Computed values

r2SCAN gives Al4SnO7 in Pmn21, #31 a STH level depth of 1.82 eV and an EST (hole) of 0.74 eV.

r2SCAN gives the V5SiC2 (101) surface in I4/mcm, #140 a γ_surf of 3.2 J/m^2.

r2SCAN gives Li6Mn2O7 in P-1, #2 a bulk modulus of 114 GPa.

HSE06 gives MgZn7O8 in P3m1 a net magnetic moment μ of 0.0 μB/atom.

r2SCAN gives the CaAu2 (112) surface in Imma, #74 an electron work function of 3.8 eV.

r2SCAN+rVV10 gives Ca2MgSi2O7 in P-421m, #113 a bulk modulus of 100 GPa. Experiment gives it a bulk modulus of 99 GPa (powder, synchrotron X-ray diffraction below about 1.7 GPa).

r2SCAN predicts that the BaMg6Ag4 (0001) surface in P-6m2, #187 has a γ_surf of 0.8 J/m^2.

PBEsol gives MgHf4N5 in I4/m, #87 a ρ of 12.00 g cm⁻³, a signed distance to the hull of all other phases (positive above) of 11 meV atom⁻¹ and a DOS at the Fermi level of 0.20 per eV per atom.

r2SCAN+rVV10 predicts that K2Ga4O7 in P21/c, #14 has a ΔHf of -2.1 eV/atom.

r2SCAN gives La8Ir24Ga15As in Cmm2 a ΔHf of -0.8 eV/atom.

r2SCAN+rVV10 predicts that Y2FeCrO6 in P21/c, #14 has a theoretical energy band gap of 1.1 eV.

HSE06 gives ordered Cd0.2Zn0.8S in P3m1, #156 a theoretical energy band gap of 2.6 eV. When Cd0.2Zn0.8S (alloy, F-43m) is measured, the band gap is 3.25 eV (film, 190 nm, optical absorption).